Simulation summary

Within PBE, In2GaAl3P6 in Cm is found to have a density of 3.473 g/cm³, a mean nearest-neighbor separation of 2.411 angstrom, a unit cell dimension a of 14.83 angstrom, a b-axis lattice constant of 3.985 angstrom, a lattice constant c of 9.510 angstrom and a conventional unit cell angle β of 105.6 °.
Within PBEsol, B1 Mn3 N3 in P4/mmm, No. 123 is found to have a mean atomic volume of 8.3 Å³ per atom.
Within PBEsol, AgWO3 in Pm-3m is found to have an E_form of -1.46 eV per atom.
Within PET-OMat-S (machine-learned potential), Ge1 Sc2 Se2 Te2 in Imm2, No. 44 is found to have a lowest ω_opt(Γ) (< 0 if imaginary) of -82.98 cm⁻¹.
Within PET-OMAD-S (machine-learned potential), Ti2Nb2CN3 in Pmmm (+2% biaxial strain in the (100) plane) is found to have a mean atomic volume of 10.4 Å³ per atom.
Within PBEsol, Hf2 O8 Si1 Sn1 in Pmmm, No. 47 is found to have a directionally averaged hole effective mass (harmonic mean) of 2.067 m₀.
cadmium zinc selenide (CdZnSe2) in R3m, No. 160 was studied in PET-MAD-S 1.6 (machine-learned potential), where its single-crystal elastic constant C44 equals 17.67 GPa, its Poisson's ratio from the Hill-averaged bulk and shear moduli equals 0.331, its vL (polycrystal) equals 3.832 km/s, its isotropic aggregate VS equals 1.924 km/s and its elastic-constant Debye temperature TD equals 217.8 K.
Within PBEsol, Cd6 Se5 Te1 in R3, No. 146 (under uniaxial strain of +3% in the [0001] direction) is found to have an electron band mass of 0.05 m₀.
alpha-PbO2-type stannic oxide was studied in PBE, where its shear modulus (VRH average) equals 75.78 GPa, its Young's modulus (Voigt–Reuss–Hill average) equals 194.9 GPa, its Poisson's ratio from the Hill-averaged bulk and shear moduli equals 0.286, its vL (polycrystal) equals 6.173 km/s and its isotropic aggregate VS equals 3.379 km/s. As measured, SnO2 (P42/mnm) has a shear modulus of 101.8 GPa (single crystal, average of measured elastic constants), a Young's modulus of 236 GPa (298 K), a Poisson's ratio of 0.29 (single crystal, Voigt-Reuss-Hill average of ultrasonic elastic constants) and a transverse speed of sound of 3.81 km/s. As measured, SnO2 (rutile, P42/mnm) has a longitudinal speed of sound of 7.02 km/s.
yttrium orthoaluminate (YAlO3) in I4/mcm, No. 140 was studied in PBE0@PBE, where its calculated E_gap equals 6.26 eV.
B1 Ga1 In1 P3 in P3m1, No. 156 was studied in PET-OMAD-S (machine-learned potential), where its lowest ω_opt(Γ) (< 0 if imaginary) equals 53.94 cm⁻¹.
Within AM05, IrCoAl4 intermetallic in Cmmm, No. 65 (under uniaxial strain of +0.75% in the [100] direction) is found to have a DOS near EF (about ±0.2 eV) of 0.426 states/eV per atom.
Within PBE, T′-praseodymium cuprate (biaxially strained by +2.4% in the (001) plane) is found to have a mean atomic volume of 13.9 Å³ per atom. When unstrained Pr2CuO4 (I4/mmm) is measured, the volume is 13.69 Å³/atom (diffraction).
Within PBE, WO3 in P4/nmm is found to have a mean atomic volume of 14.3 Å³ per atom. Measurements on it find a volume of 13.83 Å³/atom (diffraction).
Within SevenNet-l3i5 (machine-learned potential), LuSiGeNbO8 in I-4m2 is found to have a mean atomic volume of 11.6 Å³ per atom.
Within HSEsol, Ge3Si in P63mc (-2.4% biaxial strain in the (0001) plane) is found to have a calculated E_gap of 0.66 eV.